Computed values

When cubic barium nickel osmium oxide (Ba₂NiOsO₆) (Fm3̄m, no. 225) is calculated with r2SCAN, the magnetic moment is 0.40 μB/atom. In the lab, Ba2NiOsO6 (P-3m1) shows a saturation moment per atom of 0.071 μB (powder, 5 K, SQUID isothermal magnetization).

We ran HSE06 on ScFeSb (P63mc) and found that its magnetic moment is 0.68 μB/atom.

We ran r2SCAN on Sr2CuMnO3Se (P4/nmm) and found that its magnetic moment is 0.51 μB/atom.

When RaFe2Bi2 (I4/mmm) is calculated with HSE06, the magnetic moment is 1.16 μB/atom.

When triclinic titanium vanadium telluride (Ti₂VTe₄) (P1̄, no. 2) is calculated with PBEsol, the magnetic moment is 0.00 μB/atom.

When monoclinic iridium platinum cobalt silicide (IrPtCo₆Si₄) (Pm, no. 6) is calculated with r2SCAN, the magnetic moment is 0.39 μB/atom.

We ran LDA (VWN) on KNiGaF6 (P312) (spins parallel) and found that its magnetic moment is 0.22 μB/atom.

When tetragonal Fe-Pt compound Fe₅Pt₃ (I4/mmm, no. 139) (with the lattice vectors of Fe₅Co₃) is calculated with r2SCAN, the magnetic moment is 1.98 μB/atom.